[G0W0 from r2SCAN] In2SiS3 [P-1], gap: G0W0, wavelength: 589, thickness: 500: computed Eg (G0W0, target gap for shifting the spectrum) = 2.40 eV
[G0W0 from r2SCAN] TlBC4N4 [I41/a], gap: G0W0, wavelength: 589, thickness: 500: computed Eg (G0W0, target gap for shifting the spectrum) = 8.04 eV
[G0W0 from r2SCAN] zircon-type ScVO4 [I41/amd], gap: G0W0, wavelength: 589, thickness: 500: computed Eg (G0W0, target gap for shifting the spectrum) = 4.68 eV [experimental value: optical gap = 3.49 eV (77 K, lowest band of the luminescence excitation spectrum)]